[r2SCAN] Zr₂CrNi₉ [P4/mmm]: colour CIELAB (L*) = 83, colour CIELAB (a*) = 1, colour CIELAB (b*) = 0.00, colour CIELAB (C*) = 1
[r2SCAN] DyNiSn [Pnma]: volume = 20 Å³/atom [experiment: volume 20.26 Å³/atom (diffraction)]
[r2SCAN] KCuHgF6 [P312]: electron effective mass = 15.00 m_e
[r²SCAN+U] RbMnPuBr₆ [P3̄1c]: electrons per atom (filled shells, Rb 4p) = 6.0, band centre from the valence band top (filled shells, Rb 4p) = -9.96 eV, electrons per atom (filled shells, Mn 3d) = 5.2, band centre from the valence band top (filled shells, Mn 3d) = -3.47 eV, electrons per atom (filled shells, Pu 6d) = 1.8, electrons per atom (filled shells, Pu 5f) = 5.2
[r2SCAN] Ni2In-type MnFeGe: mean Bader charge (Mn) = 0.43 e, mean Bader charge (Fe) = 0.18 e, mean Bader charge (Ge) = -0.61 e
[r²SCAN+rVV10] C₁₀H₁₃BrO₄S [P1̄]: quadrupole coupling size (Br) = 579 MHz, highest NQR line (Br) = 289 MHz
[r2SCAN] TiCo₂Ga₅ [I4/mmm]: nearest neighbours (Co–Ga) = 2.38 Å, nearest neighbours (Ti–Ga) = 2.73 Å
[r2SCAN] ZrNbCu2Ge4 [P4mm]: interband ε2 (3 eV) = 18, interband ε2 (5 eV) = 13
[r2SCAN] Ti₆TaAl₅ [Cmmm]: interband ε2 (0.5 eV) = 49, interband ε2 (0.75 eV) = 42, interband ε2 (1 eV) = 32, interband ε2 (1.25 eV) = 34, interband ε2 (1.5 eV) = 34, interband ε2 (2 eV) = 28
[r²SCAN shifted to the HSE06 gap] ScNbCo2Sb2 [Pmn21]: refractive index at long wavelengths = 4.14, electronic permittivity = 17.1, refractive index at 589 nm = 5.67, birefringence at long wavelengths = 0.035, birefringence at 589 nm = 0.096, onset of direct absorption at 1 per μm = 1.75 eV
[r2SCAN] BaMgZnGe₂ [I4̄m2]: volume = 23 Å³/atom
[r2SCAN] Zr₄GaC₂ [Cmcm]: elastic constant (C11) = 302 GPa, elastic constant (C12) = 108 GPa, elastic constant (C13) = 85.6 GPa, elastic constant (C22) = 267 GPa, elastic constant (C23) = 105 GPa, elastic constant (C33) = 266 GPa
[r2SCAN] Ca2ScIrO6 [C2/m]: site moments (Ir) = 0.84 μB
[r²SCAN+rVV10] TaS2 [R-3m]: field gradient Vzz (Ta) = -15.8 ×10²¹ V/m², field gradient's asymmetry (Ta) = 0.00, quadrupole coupling size (Ta) = 1207 MHz, highest NQR line (Ta) = 259 MHz, field gradient Vzz (S) = -1.05 ×10²¹ V/m², field gradient's asymmetry (S) = 0.00
[r2SCAN] Sr₂Pd₂ZnGa [Ibam]: interband ε2 (3 eV) = 7.9, interband ε2 (5 eV) = 2.9
[r2SCAN] Mg₄Ga₂Al [P1̄]: electrons per atom (filled shells, Ga 4s) = 1.4, band centre from the Fermi level (filled shells, Ga 4s) = -6.70 eV, electrons per atom (filled shells, Ga 4p) = 3.1, band centre from the Fermi level (filled shells, Ga 4p) = -3.17 eV, electrons per atom (filled shells, Al 3p) = 3.1, band centre from the Fermi level (filled shells, Al 3p) = -3.24 eV
[HSE06] Ba2RhN [I-42d]: calculated band gap = 0.0 eV
[r2SCAN] InNb₂S₄ [Imm2]: elastic constant (C11) = 152 GPa, elastic constant (C12) = 11.9 GPa, elastic constant (C13) = 43.2 GPa, elastic constant (C22) = 64.7 GPa, elastic constant (C23) = 9.4 GPa, elastic constant (C33) = 149 GPa
[r2SCAN] LiTaO2 [P63/mmc]: field gradient Vzz (Li) = 0.032 ×10²¹ V/m², field gradient's asymmetry (Li) = 0.00, quadrupole coupling size (Li) = 0.031 MHz, highest NQR line (Li) = 0.016 MHz, field gradient Vzz (Ta) = 14.8 ×10²¹ V/m², field gradient's asymmetry (Ta) = 0.00
[r2SCAN] Sc₃Ir₄P₄ [Immm]: volume = 15 Å³/atom
[r²SCAN+U] SrCa₃Mn₄O₁₂ [Pm]: elastic constant (C46) = 0.1 GPa
[r2SCAN] Zr₄IrCu [I422]: quadrupole coupling size (Cu) = 8.10 MHz, highest NQR line (Cu) = 4.05 MHz
[r2SCAN] Rb₃KCu₂F₉ [P3̄m1]: mean Bader basin volume (Rb) = 24.1 Å³, mean Bader basin volume (K) = 16.6 Å³, mean Bader basin volume (Cu) = 7.9 Å³, mean Bader basin volume (F) = 14.2 Å³
[r2SCAN] NbMn₄Zn [F4̄3m]: plasma frequency = 2.40 eV, rms Fermi velocity = 2.42 ×10⁵ m/s, resistivity times mean free path = 21.8 ×10⁻¹⁶ Ω m²